First-principles data

crystal	space group	case	functional	remark	result	experiment
tetragonal ScZrTi2P2	No. 107	-	LDA	-	E_f -1.30 eV atom⁻¹	-
rhombohedral Ca2BN2H	No. 166	-	PET-MAD-S 1.6 (machine-learned potential)	-	single-crystal elastic constant C44 14.29 GPa; Hill-averaged Poisson ratio 0.337; aggregate compressional wave velocity V_P 5.661 km/s; polycrystalline transverse sound velocity 2.804 km/s; θ_D^el 375.1 K	-
tetragonal Y2SbO2	No. 139	-	GGA-PBEsol	-	average DOS within approximately ±0.2 eV of the Fermi level 0.130 states/eV per atom; directionally averaged bare plasma frequency 4.681 eV; ω_p (basal plane) 5.728 eV; intraband plasma energy for polarisation parallel to the c axis 0.359 eV; directionally averaged resistivity–mean free path product 24.81 10⁻¹⁶ Ω m²; (ρλ)_ab 16.58 10⁻¹⁶ Ω m²	-
tetragonal YGaGe2	No. 123	-	MACE-MPA-0 (machine-learned potential)	-	lowest zone-centre optic mode frequency (negative when imaginary) -43.54 cm^-1	-
SrAs2O6	P-31m	-	GGA-PBEsol	-	ε(0) 10.3	-
BaCoIrAs2	F222	-	HSE06	-	computed band-gap energy 0.00 eV	-
tetragonal NaCd2GaS4	No. 121	-	GGA-PBEsol	-	ε(0) 8.7	-
trigonal Pb5SnS5Te	No. 156	biaxial ε_∥ = -3%, (11-20) plane	r2SCAN+rVV10	without LO-TO splitting	highest Γ-point phonon frequency 248 cm^-1	-
orthorhombic SnO2	No. 62	cell parameters taken from PbO2	HSE06	without LO-TO splitting	highest Γ-point phonon frequency 635 cm^-1	unstrained SnO2 (rutile, P42/mnm): highest zone-centre phonon 777 cm⁻¹ (single crystal, B2g mode)
rhombohedral SnGe3SSe3	No. 160	-	GGA-PBEsol	-	lattice parameter along the a axis 3.943 angstrom; c-axis length 39.60 angstrom; density 5.659 g/cc; mean nearest-neighbour distance 2.709 angstrom	-
LiNbO2	P63/mmc	+2% biaxial strain in the (10-10) plane	PET-OMat-S+D3(BJ) (machine-learned potential)	-	lowest zone-centre optic mode frequency (negative when imaginary) 57.56 cm^-1	-
orthorhombic Mg3HgS4	No. 65	-	LDA	doubtful: the gap is so narrow that the bands may be inverted	hole conductivity effective mass (directional harmonic mean) 0.465 m0	-
CuAlSTe	I212121	-	PET-MAD-S 1.6 (machine-learned potential)	doubtful	mean phonon thermal conductivity κ_ph at a temperature of 300 K 5.242 W/mK; orientation-averaged phonon thermal conductivity at 300 K for isotopically pure material 5.297 W/mK	-
tetragonal CaAuZn2Si	No. 107	uniaxially strained by -3.6% along [100], zero transverse strain	r2SCAN+SOC	-	average DOS within approximately ±0.2 eV of the Fermi level 0.302 states/eV per atom; E_strain 11.59 meV per atom; uniaxial normal stress (compression negative) -5.524 GPa	-
rhombohedral In2Al5As4Bi3	No. 160	ε_[1-100] = +0.8%, uniaxial	r²SCAN	without LO-TO splitting	highest Γ-point phonon frequency 362 cm^-1	-
orthorhombic TiCuB	No. 63	biaxial ε_∥ = -0.75%, (001) plane	r²SCAN	-	lowest zone-centre optic mode frequency (negative when imaginary) 187.3 cm^-1	-
MgHfPtZn	F-43m	+1.5% biaxial strain in the (001) plane, other dimensions held	GGA-PBEsol	-	lowest zone-centre optic mode frequency (negative when imaginary) 87.49 cm^-1	-
monoclinic Li3Tl2Br5	No. 12	-	HSEsol	-	volume per atom 26.8 Å^3/atom	-
cubic Fe7Mn	No. 229	-	WC	-	magnetic moment per atom 2.09 μ_B/atom	-
trigonal NbMoSi4C6	No. 156	-	HSE06	-	E_f 0.07 eV atom⁻¹	-
cubic Tl3VSe4	No. 217	-	GGA-PBEsol	-	lowest zone-centre optic mode frequency (negative when imaginary) 29.95 cm^-1; ε_∞ (isotropic average) 10.09; isotropically averaged refractive index n(λ → ∞) 3.176; Δn (n_e − n_o) 0.000	-
rhombohedral SrInGaSnO6	No. 146	cell parameters taken from SrAlInSnO6	HSE06	-	computed band-gap energy 3.57 eV	-
InN	F-43m	-	r2SCAN50	-	volume per atom 15.0 Å^3/atom	InN (P63mc): volume 15.39 Å³/atom (diffraction)
RuPdAlGa	Pmmm	-	PBEsol+DMFT	-	highest long-lived on-site d-electron moment in the paramagnetic (PM) phase 0.021 μB; largest instantaneous d-electron local moment 1.408 μB; mass enhancement factor 1.094	-